hexagonal CaMg2BN3 [#194], ε_biax = -1% in the (0001) plane; r2SCAN meta-GGA; volume: 14.1 Å³/atom
hexagonal TiNbSi [#189]; r2SCAN meta-GGA; volume: 15.8 Å³/atom
tetragonal CdLi2SiSe4 [#82]; r2SCAN meta-GGA; volume: 24.3 Å³/atom
HfSe3 [P21/m]; optB88-vdW; volume: 24.4 Å³/atom
tetragonal GaCu2BS4 [#82]; DFT-LDA; volume: 15.5 Å³/atom
Pt3Au6ZnHg2 [Cmm2]; PET-OMat-S (machine-learned potential); volume: 17.7 Å³/atom
Ti2Si2TeSe [P4mm]; PET-MAD-S 1.6 (machine-learned potential) (remark: doubtful: it relaxed to a cell whose proportions differ from the given one's by over 8%); volume: 19.0 Å³/atom
tetragonal PdAg3 [#139]; PET-OMat-S (machine-learned potential); volume: 17.1 Å³/atom
full-Heusler AuBa2Sb; vdW-DF2; volume: 38.6 Å³/atom
orthorhombic Ga4NP2Bi [#25]; DFT (PBEsol); volume: 20.0 Å³/atom
BaSrZn4 [Imm2]; r2SCAN meta-GGA; volume: 24.7 Å³/atom
cubic C [#227], uniaxial strain ∥ [111]: -2.4%; DFT-LDA; volume: 5.4 Å³/atom; vs measured: unstrained C (Fd-3m): volume 5.67 Å³/atom (323 K, diffraction)